Task: estimate the HLE17 result for chalcopyrite magnesium silicon arsenide.
Answer: threshold energy for strong absorption (10 per micrometer) 2.615 eV, reflectance (589 nm) 29.54 %, real part of the complex refractive index at 589 nm 3.380, extinction coefficient at 589 nm 0.070, real part of the complex refractive index at 193 nm 1.708 and extinction coefficient at 193 nm 2.393

Task: estimate the DFT-LDA result for lead telluride (space group P63mc).
Answer: mean atomic volume 33.8 Å3/atom
Experiment gives PbTe (Fm-3m) a volume of 33.60 Å³/atom (diffraction).

Q: What does SCAN+rVV10 give for VPt3Se6Te2 (space group P3m1)?
A: The calculated bandgap is 0.00 eV.

Q: What does SCAN+rVV10 give for Hf2V3Co (space group R-3m) (under 10 GPa)?
A: The calculated bandgap is 0.00 eV.